Calculated properties

## Sc4Hf4BiAs3 (I4mm)
DFT (r2SCAN) results
volume per atom: 20.9 Å³ per atom

## K3OBr (P4/mbm)
hybrid DFT (HSE06) results
volume per atom: 28.4 Å³ per atom

## Sr3SeTe2 (Immm)
DFT-PBEsol results
volume per atom: 34.0 Å³ per atom

## AgBiF4 (P4/mmm)
DFT (r2SCAN) results
volume per atom: 15.2 Å³ per atom

## Pt4CuGa (C2/m)
DFT (r2SCAN) results
volume per atom: 14.4 Å³ per atom

## Ag2HgI4 (I-42m)
PET-MAD-S 1.6 (machine-learned potential) results
volume per atom: 38.2 Å³ per atom
observed: Ag2HgI4 (I-4): volume 36.01 Å³/atom (diffraction)

## Zr5Ti4Ir4 (I4/m)
PET-OMat-S (machine-learned potential) results
volume per atom: 18.9 Å³ per atom

## Ta4W4Mo3 (C2/m)
MACE-MPA-0 (machine-learned potential) results
volume per atom: 16.7 Å³ per atom

## AlGa3S4I4 (Cm)
r2SCAN+D3(BJ) results
volume per atom: 29.5 Å³ per atom

## PtNiCu3 (Imm2)
DFT (r2SCAN) results
volume per atom: 12.1 Å³ per atom

## β-magnesium silicide
PET-OMAD-S (machine-learned potential) results
volume per atom: 21.1 Å³ per atom
observed: volume 21.22 Å³/atom (diffraction)

## K4InCl5 (I4/m)
DFT (r2SCAN) results
volume per atom: 31.4 Å³ per atom

## TaMn4Cr (Amm2)
DFT (r2SCAN) results
remark: doubtful
volume per atom: 14.7 Å³ per atom

## Bi4O4TeS (Cmmm)
MACE-MPA-0 (machine-learned potential) results
volume per atom: 19.2 Å³ per atom

## CoTi2Se4 (C2/m)
DFT (r2SCAN) results
remark: doubtful
volume per atom: 19.1 Å³ per atom

## Y3Ru4Sb (C2/m)
MS-B86bl results
volume per atom: 18.6 Å³ per atom

## Ni4Te3SO4 (I4mm)
DFT-PBEsol results
volume per atom: 16.2 Å³ per atom

## W2Mo (Cmcm)
EAM (force field) results
volume per atom: 15.9 Å³ per atom

## TaNi5 (P-1)
DFT-PBEsol results
volume per atom: 11.4 Å³ per atom

## HfTiIr4Ga2 (Cmmm)
SOGGA results
volume per atom: 14.6 Å³ per atom

## Ge3Sn3Si2 (Cm)
DFT-PBEsol results
volume per atom: 26.1 Å³ per atom

## Sc3Ti2N4 (C2/m)
hybrid DFT (HSE06) results
volume per atom: 11.7 Å³ per atom

## Cs2ClF (P4/mmm)
DFT (LDA) results
volume per atom: 32.8 Å³ per atom

## Na2ZnSnS4 (I-42m)
hybrid DFT (HSE06) results
volume per atom: 25.0 Å³ per atom